Within DFT (PBEsol), β-Si3N4 in P63/m, no. 176 (remark: without LO-TO splitting) is found to have a highest-frequency Γ mode without LO–TO splitting of 1041 1/cm. When it is measured, the highest zone-centre phonon is 1045 cm⁻¹ (beta, ceramic, 300 K, micro-Raman).
Cs2PbSnCl6 in P4/m, no. 83 was studied in RPBE, where its electron effective mass equals 0.29 m_e.
hcp Cu in P63/mmc, no. 194 (+3% strain along [11-20], no Poisson relaxation) was studied in DFT (PBE) (remark: without LO-TO splitting), where its highest-frequency Γ mode without LO–TO splitting equals 229 1/cm.
Within bond-order (force field), Cd3SeTe2 in Imm2, no. 44 (under biaxial strain of +1.5% in the (001) plane) is found to have a total energy per atom referenced to zero strain of 2.380 meV/atom and a direction-averaged in-plane stress σip (positive for tension) of 0.796 GPa.
BaBiO2Cl in Cmcm, no. 63 ((001) plane strained biaxially by +2%, remaining dimensions unchanged) was studied in DFT-LDA (remark: without LO-TO splitting), where its highest-frequency Γ mode without LO–TO splitting equals 555 1/cm.
Within DFT (PBEsol), Mg3Zn in Pm-3m, no. 221 is found to have a mass per unit volume of 2.909 g/cm^3, a mean nearest-neighbor separation of 3.033 Å, a length of lattice vector a of 4.290 Å and an average distance from the Mg site to its 12 nearest neighbors of 3.033 Å. Experiment gives Mg3Zn (amorphous) a density of 2.65 g/cm³ (metallic glass).
c-Si was studied in DFT-LDA, where its arithmetic mean of the Voigt and Reuss shear moduli equals 65.50 GPa, its Hill Young's modulus EH equals 160.3 GPa, its stiffness matrix element C11 equals 163.5 GPa, its stiffness matrix element C12 equals 63.33 GPa and its stiffness matrix element C44 equals 78.36 GPa. Experiment gives it a shear modulus of 66.2 GPa, a Young's modulus of 179 GPa (single crystal, 298 K, whisker), a C11 of 167.5 GPa (diamond), a C12 of 63.9 GPa (cubic, single crystal, 298 K) and a C44 of 79.56 GPa (cubic, single crystal).
Within DFT (PBEsol), FeCoNi6 in R-3m, no. 166 is found to have a calculated VBM–CBM gap of 0.0 eV.